Simulation summary

compound; symmetry; functional; remark; result; measured
scheelite-type LiGdF4; -; r²SCAN+rVV10; -; "maximum local magnetic moment 6.87 μ_B; saturation magnetization 0.00 T; energy of the lowest non-ferromagnetic order relative to the ferromagnetic state -1 meV per magnetic atom"; -
MnGa2; Cmmm; r²SCAN+rVV10; -; "maximum local magnetic moment 3.19 μ_B; Fermi-level spin polarization magnitude 6 %"; -
Na2LiNb2O6; R-3; DFT (r2SCAN); -; maximum local magnetic moment 0.20 μ_B; -
RbVOF3; No. 99; r²SCAN+rVV10; -; "maximum local magnetic moment 0.72 μ_B; saturation magnetization 0.00 T; energy of the lowest non-ferromagnetic order relative to the ferromagnetic state -29 meV per magnetic atom"; -
Rb2MoCl4; No. 139; r²SCAN+rVV10; -; "maximum local magnetic moment 0.73 μ_B; saturation magnetization 0.00 T; energy of the lowest non-ferromagnetic order relative to the ferromagnetic state -121 meV per magnetic atom"; -
CmTaO4; No. 15; DFT (r2SCAN); -; "maximum local magnetic moment 6.44 μ_B; saturation magnetization 0.00 T; energy of the lowest non-ferromagnetic order relative to the ferromagnetic state -8 meV per magnetic atom"; -
CoCl2·2H2O; C2/m; DFT (r2SCAN); -; "maximum local magnetic moment 2.49 μ_B; saturation magnetization 0.00 T; energy of the lowest non-ferromagnetic order relative to the ferromagnetic state -95 meV per magnetic atom"; -
TiSBr; No. 11; DFT (r2SCAN); -; "maximum local magnetic moment 0.57 μ_B; saturation magnetization 0.00 T; Fermi-level spin polarization magnitude 0.0 %; energy of the lowest non-ferromagnetic order relative to the ferromagnetic state -20 meV per magnetic atom"; -
MnTaO3F; No. 31; r²SCAN+U; -; "maximum local magnetic moment 4.21 μ_B; saturation magnetization 0.00 T; energy of the lowest non-ferromagnetic order relative to the ferromagnetic state -14 meV per magnetic atom"; -
NaBiV2O6; No. 107; DFT (PBEsol); -; "maximum local magnetic moment 0.62 μ_B; saturation magnetization 0.00 T; energy of the lowest non-ferromagnetic order relative to the ferromagnetic state -21 meV per magnetic atom"; -
BaYFe2O5; Pmma; DFT (r2SCAN); -; "maximum local magnetic moment 3.59 μ_B; saturation magnetization 0.00 T; energy of the lowest non-ferromagnetic order relative to the ferromagnetic state -169 meV per magnetic atom"; -
BaCu2O3; Pmma; r²SCAN+rVV10; -; "maximum local magnetic moment 0.55 μ_B; saturation magnetization 0.00 T"; -
CoCrBr4; No. 18; r²SCAN+U+rVV10; -; "maximum local magnetic moment 3.56 μ_B; saturation magnetization 0.00 T; energy of the lowest non-ferromagnetic order relative to the ferromagnetic state -32 meV per magnetic atom"; -
LiFeMo2O8; No. 2; r²SCAN+U; -; "maximum local magnetic moment 3.99 μ_B; saturation magnetization 0.00 T; energy of the lowest non-ferromagnetic order relative to the ferromagnetic state -8 meV per magnetic atom"; ordered moment 4.23 μB (for Fe, 1.5 K, neutron powder diffraction)
EuB2O3F2; No. 147; DFT (r2SCAN); the magnetic order is undecided; "maximum local magnetic moment 6.76 μ_B; saturation magnetization 0.93 T; energy of the lowest non-ferromagnetic order relative to the ferromagnetic state 0.0 meV per magnetic atom"; -
NiMn2GeO6; No. 146; r²SCAN+rVV10; -; "maximum local magnetic moment 3.97 μ_B; energy of the lowest non-ferromagnetic order relative to the ferromagnetic state -77 meV per magnetic atom"; -